{"compound": "orthorhombic CuSc₃O", "space_group": "#63", "system": "+1% uniaxial strain along [100]", "method": "DFT (PBEsol)", "electronic density of states near the Fermi level (within about 0.2 eV) [states/eV per atom]": 0.875, "strain energy [meV/atom]": 0.670, "uniaxial stress σ (positive in tension) [GPa]": 1.437}
{"compound": "Te", "space_group": "P3121", "system": "+2.4% uniaxial strain along [0001]", "method": "PBEsol+D3", "remark": "doubtful: it relaxed to a cell whose proportions differ from the given one's by over 8%", "computed band gap [eV]": 0.00, "measured": "unstrained Te (P3121): band gap 0.33 eV (298 K)"}
{"compound": "monoclinic Al₂B₄As₃PSb₂", "space_group": "#8", "system": "+3% uniaxial strain along [010], other dimensions held", "method": "DFT (PBEsol)", "computed smallest valence-to-conduction band gap at the same k-point [eV]": 0.258}
{"compound": "cubic CsPbCl3", "space_group": "Pm-3m", "system": "-2% biaxial strain in the (001) plane", "method": "DFT (PBEsol)", "effective mass of electrons [mₑ]": 0.23}
{"compound": "orthorhombic ErMg₃Te₄", "space_group": "#65", "method": "PET-OMat-S (machine-learned potential)", "B_0 [GPa]": 43}
{"compound": "hexagonal Ga₂CoHf₆", "space_group": "#189", "method": "DFT-LDA", "electronic density of states near the Fermi level (within about 0.2 eV) [states/eV per atom]": 1.075}
{"compound": "monoclinic Bi₄CaSrO₈", "space_group": "#8", "method": "rev-vdW-DF2", "volume [A^3/atom]": 17.7}
{"compound": "monoclinic Co₃Ru₇Mo₂", "space_group": "#6", "method": "r2SCAN meta-GGA", "remark": "doubtful", "volume [A^3/atom]": 13.1}
{"compound": "AlB2-type CrB₂", "system": "+1% biaxial strain in the (0001) plane", "method": "HSEsol", "computed band gap [eV]": 0.00, "measured": "unstrained CrB2 (P6/mmm): band gap 0 eV (a metal, no gap)"}
{"compound": "rhombohedral NaBrF₂", "space_group": "#166", "method": "DD-RSH-CAM", "strong-absorption onset (α = 10 μm⁻¹) [eV]": 9.432, "reflectance at 589 nm [%]": 3.795, "real part of the complex refractive index at 589 nm": 1.484, "imaginary refractive index (589 nm)": 0.000, "real part of the complex refractive index at 193 nm": 1.605, "imaginary refractive index (193 nm)": 0.001}
{"compound": "rhombohedral Zn₂SbFe₃O₈", "space_group": "#166", "method": "r2SCAN meta-GGA", "B_0 [GPa]": 166}
{"compound": "tetragonal MnTa₂", "space_group": "#139", "method": "vdW-DF-cx", "volume [A^3/atom]": 15.3}
{"compound": "C6H8B2Se4", "space_group": "P-1", "method": "rVV10", "volume [A^3/atom]": 13.8}
{"compound": "H4MnAs3NS6", "space_group": "R3", "system": "+1.5% biaxial strain in the (0001) plane", "method": "DFT (PBEsol)", "magnetic moment [Bohr magnetons per atom]": 0.33}
{"compound": "trigonal AlGa₂N₃", "space_group": "#156", "method": "rMGGAC", "computed smallest valence-to-conduction band gap at the same k-point [eV]": 3.246, "measured": "AlGa2N3 (alloy, P63mc): band gap 4.09 eV (film, photoluminescence peak)"}
{"compound": "cubic Ni₇V", "space_group": "#225", "system": "+1% biaxial strain in the (001) plane", "method": "DFT (PBEsol)", "volume [A^3/atom]": 10.6}